First-principles data

[DFT-PBE] Ba(IO₃)₂·H₂O (space group C2/c): lattice parameter a = 13.623 Å, lattice constant b = 8.248 Å, c-axis lattice parameter = 9.115 Å, beta = 131.78 deg [lab value: b = 7.981 Å (single crystal, 295 K, single-crystal X-ray diffraction, on the paper's own axes)]
[MS2] alpha-Hg₃K₂S₈Sn₂: lattice parameter a = 19.750 Å, lattice constant b = 10.038 Å, c-axis lattice parameter = 8.580 Å [lab value: a = 19.563, b = 9.853, c = 8.467 Å (293 K, diffraction, on the paper's own axes)]
[DFT-r2SCAN] C₂LaNi (space group Amm2): lattice parameter a = 4.010 Å [lab value: a = 3.957, b = 4.561, c = 6.199 Å (orthorhombic CeNiC2 type, 300 K, neutron powder diffraction, on the paper's own axes)]
[DFT-PBE] body-centered cubic Rb: lattice parameter a = 5.669 Å [lab value: a = 5.7 Å (bcc)]
[r2SCAN+D3] normal spinel Al₂MgO₄: lattice parameter a = 8.059 Å [lab value: a = 8.059 Å (spinel, single crystal)]
[revPBE] cubic F₃MnRb: lattice parameter a = 4.370 Å [lab value: a = 4.25 Å (cubic, X-ray diffraction)]
[optB86b-vdW] orthorhombic FeLuO₃: lattice parameter a = 5.589 Å, lattice constant b = 7.531 Å, c-axis lattice parameter = 5.172 Å [lab value: a = 5.215, b = 5.554, c = 7.564 Å (orthorhombic perovskite, Pbnm setting, powder XRD, on the paper's own axes)]
[HSE06+D3] Ba2SmInTe5 (space group Cmc21): lattice parameter a = 4.505 Å, lattice constant b = 19.807 Å, c-axis lattice parameter = 13.930 Å [lab value: a = 4.535, b = 20.151, c = 14.086 Å (153 K, diffraction, on the paper's own axes)]
[r2SCAN+D4] cubic Laves phase Rh₂Sm: lattice parameter a = 7.529 Å [lab value: a = 7.537 Å (powder X-ray diffraction at room temperature)]
[r2SCAN+D3] α-AuTi: lattice parameter a = 3.305 Å, c-axis lattice parameter = 6.049 Å [lab value: a = 3.33 Å (TiCu type (B11), room-temperature phase)]
[DFT-PBE] Cu₆La₄MnS₁₀ (space group P1̄): lattice parameter a = 6.632 Å, lattice constant b = 7.313 Å, c-axis lattice parameter = 8.843 Å, unit-cell parameter α = 83.38 deg, beta = 74.32 deg, γ = 89.65 deg
[r2SCANh] O₃ScTb (space group Pnma): lattice parameter a = 5.715 Å, lattice constant b = 7.902 Å, c-axis lattice parameter = 5.426 Å [lab value: a = 5.454, b = 5.723, c = 7.915 Å (orthorhombic perovskite, single crystal, Pbnm setting, on the paper's own axes)]
[LAK] claudetite I (As₂O₃): lattice parameter a = 4.627 Å, lattice constant b = 13.207 Å, c-axis lattice parameter = 6.864 Å, beta = 128.09 deg [lab value: a = 4.546, b = 13.001 Å (X-ray diffraction, on the paper's own axes)]
[LAK] Si₂Y (space group P6/mmm): lattice parameter a = 4.046 Å, c-axis lattice parameter = 4.061 Å [lab value: a = 3.83, c = 4.14 Å (diffraction)]
[DFT-PBE] BaGa₂O₈Si₂ (space group C2/c): lattice parameter a = 13.646 Å, lattice constant b = 13.397 Å, c-axis lattice parameter = 8.833 Å, beta = 100.74 deg
[AM05] rhombohedral S (space group R-3) (remark: it relaxed far from the starting structure): lattice parameter a = 14.879 Å, c-axis lattice parameter = 10.206 Å [lab value: a = 10.9, c = 4.27 Å (rhombohedral)]
[PBE+U] ErBiW2O9 (space group Pnma): lattice parameter a = 32.497 Å, lattice constant b = 5.711 Å, c-axis lattice parameter = 3.926 Å [lab value: a = 32.112, b = 5.64, c = 3.958 Å (293 K, diffraction, on the paper's own axes)]
[RPBE] MoO₇TeZn₂ (space group P2₁) (remark: it relaxed far from the starting structure): lattice parameter a = 5.595 Å, lattice constant b = 9.761 Å, c-axis lattice parameter = 7.972 Å, beta = 84.40 deg
[DFT-r2SCAN] RbAg2SbS4 (space group P3221): lattice parameter a = 6.667 Å, c-axis lattice parameter = 16.760 Å [lab value: a = 6.63, c = 16.7 Å (diffraction)]
[DFT-r2SCAN] α-MnMoO₄ (space group C2/m): lattice parameter a = 10.476 Å, lattice constant b = 9.475 Å, c-axis lattice parameter = 7.140 Å, beta = 106.68 deg [lab value: a = 10.469, b = 9.516, c = 7.143 Å (single crystal, single-crystal X-ray diffraction, on the paper's own axes)]
[r2SCAN+D4] MgIn2S4 (space group Imma): lattice parameter a = 7.638 Å, lattice constant b = 7.551 Å, c-axis lattice parameter = 10.695 Å
[MS2] AsSe₃Tl₃ (space group R3m): lattice parameter a = 9.887 Å, c-axis lattice parameter = 7.117 Å [lab value: a = 9.8, c = 7.08 Å]
[DFT-PBE] BaHgS₂ (space group Pmc2₁): lattice parameter a = 4.269 Å, lattice constant b = 14.577 Å, c-axis lattice parameter = 7.435 Å [lab value: a = 4.217, b = 14.409, c = 7.335 Å (296 K, diffraction, on the paper's own axes)]
[DFT-PBE] D023 Al₃Zr: lattice parameter a = 4.016 Å, c-axis lattice parameter = 17.327 Å [lab value: a = 3.999, c = 17.283 Å (diffraction)]